Calculated properties

compound & symmetry & system & experiment & method & remark & result \\
\hline
Mn-Sn compound Mn3Sn & P63/mmc & applied [0001]–[1-100] shear of +3.6% & unstrained Mn3Sn (P63/mmc): ordered moment 3 μB (for Mn, by neutron diffraction) & HISS & - & near-Fermi-level density of states (DOS, window half-width ≈ 0.2 eV) 0.402 states/eV per atom; near-E_F spin polarization -38.54 %; highest spin moment of any atom 3.778 Bohr magnetons \\
Ta3WS6 (tantalum tungsten sulfide) & R3 & - & - & HSE06 hybrid DFT & - & near-Fermi-level density of states (DOS, window half-width ≈ 0.2 eV) 0.442 states/eV per atom \\
Mo-Ag-Co compound Mo2Ag3Co3 & Amm2 & under uniaxial strain of +3% in the [010] direction, other dimensions fixed & - & r2SCAN meta-GGA & - & near-Fermi-level density of states (DOS, window half-width ≈ 0.2 eV) 0.604 states/eV per atom; near-E_F spin polarization 26.65 %; highest spin moment of any atom 1.643 Bohr magnetons \\
A15 SnTa3 & - & +2% [111] uniaxial strain & - & DFT (PBEsol) & - & near-Fermi-level density of states (DOS, window half-width ≈ 0.2 eV) 1.101 states/eV per atom; E_strained − E_unstrained 1.713 meV atom⁻¹; uniaxial stress (tension positive) 1.104 GPa \\
Mg2AlSi2 (magnesium aluminum silicide) & Immm & -1.6% [010] uniaxial strain & - & DFT (PBEsol) & - & near-Fermi-level density of states (DOS, window half-width ≈ 0.2 eV) 0.347 states/eV per atom; E_strained − E_unstrained 2.590 meV atom⁻¹; uniaxial stress (tension positive) -2.930 GPa \\
Ta-Mn-Ir compound Ta5Mn4Ir & P4/mmm & -1.2% [110] uniaxial strain & - & r2SCAN meta-GGA & doubtful: the average over energy may be far from the value at the Fermi level itself, and can even change the other way & near-Fermi-level density of states (DOS, window half-width ≈ 0.2 eV) 0.583 states/eV per atom \\
Na-In-Bi compound NaInBi & P1 & - & - & DFT-LDA & - & near-Fermi-level density of states (DOS, window half-width ≈ 0.2 eV) 0.117 states/eV per atom \\
Ta3CrAl2C2 (tantalum chromium aluminum carbide) & P3m1 & biaxially strained by +3% in the (0001) plane & - & HSE06 hybrid DFT & - & near-Fermi-level density of states (DOS, window half-width ≈ 0.2 eV) 0.279 states/eV per atom; E_strained − E_unstrained 25.75 meV atom⁻¹; mean in-plane stress σ_∥ (positive = tensile) 8.707 GPa \\